γ-TeO₂, uniaxially strained by +2.4% along [100], zero transverse strain by HSE06@PBE → computed minimum direct energy gap 4.377 eV; vs experiment: unstrained TeO2 (alpha-TeO2 (paratellurite), P41212): smallest direct gap = 3.79 eV (powder, diffuse reflectance spectroscopy)
KLiNb₂O₆ (R3, no. 146) by DFT-PBEsol → unit-cell parameter a 5.547 Å, unit cell dimension c 13.96 Å, mass density 4.392 g/cm3, mean nearest-neighbour (NN) spacing 1.982 Å